Simulation summary

ZrHf2S4Se2 (P3m1) | HSE06 | theoretical lowest direct band-gap energy E_dir: 1.999 eV
Ge2ZrO6 (Immm) | HSE06@PBE | theoretical lowest direct band-gap energy E_dir: 2.687 eV
ZrTiO4 (P2/c) | BLYP | theoretical lowest direct band-gap energy E_dir: 2.851 eV; vs lab value: ZrTiO4 (alloy, Pbcn): band gap 3.65 eV (diffuse reflectance at room temperature)
MgZn4S3Se2 (R3m) | PW91 | theoretical lowest direct band-gap energy E_dir: 1.399 eV
InAlO3 (R3) | HSE06@PBE | theoretical lowest direct band-gap energy E_dir: 4.103 eV
MgHgZn3Se5 (Cm), in the MgHgZn3S5 lattice | LAK | theoretical lowest direct band-gap energy E_dir: 1.525 eV
wurtzite zinc(II) selenide | GW (G0W0@PBE) | theoretical lowest direct band-gap energy E_dir: 2.150 eV; vs lab value: band gap 2.8 eV (wurtzite, 0 K, direct)
cubic BZO, at 1.5 GPa | HSE03 | theoretical lowest direct band-gap energy E_dir: 4.726 eV; vs lab value: BaZrO3 (cubic perovskite, Pm-3m) at ambient pressure: smallest direct gap 4.86 eV (UV-visible transmittance)
Al4PAs2Sb (Pm) | PBEsol | theoretical lowest direct band-gap energy E_dir: 0.717 eV
rock-salt lithium chloride | PBE | theoretical lowest direct band-gap energy E_dir: 6.237 eV; vs lab value: band gap 9.5 eV (rock-salt, approximate)
beta-silicon nitride, +3% [0001] uniaxial strain | GFN1-xTB (tight binding) | theoretical lowest direct band-gap energy E_dir: 5.471 eV; vs lab value: unstrained Si3N4 (c (cubic), Fd-3m): band gap 4.8 eV
Zn2SnGeO6 (R3) | GW (G0W0@PBE) | theoretical lowest direct band-gap energy E_dir: 3.291 eV